First-principles data

Q: What does AM05 give for L10 CoPt (FM configuration)?
A: The density of states within about 0.4 eV of the Fermi energy is 1.135 states/eV per atom, the spin polarisation in the vicinity of the Fermi level is -58.76 % and the maximum spin magnetic moment on a single atom is 1.936 μB.
Experiment gives CoPt (P4/mmm) an ordered moment of 1.7 μB (for Co, on a powder).